Task: estimate the GGA-PBEsol result for LiO (space group C2/m, No. 12) (remark: without LO-TO splitting).
Answer: top zone-centre optical mode 880 1/cm
In experiments on LiO (P63/mmc), the highest zone-centre phonon is 788 cm⁻¹ (powder, Raman).

Task: estimate the r²SCAN+SOC result for Y3GeTeSe (space group C2, No. 5).
Answer: V/N 26 A^3/atom

Q: What does r²SCAN give for LuScIn4S8 (space group C2/m) (-2% biaxial strain in the (010) plane)?
A: The first-shell S bond distance (max.) is 2.665 Å and the strain perpendicular to the (010) plane is 2.445 %.

Task: estimate the SOGGA result for Li2LaBiSe2S2 (space group P2/m, No. 10) (remark: doubtful: it includes the strain energy of another functional's geometry).
Answer: enthalpy of formation -1.2 eV/atom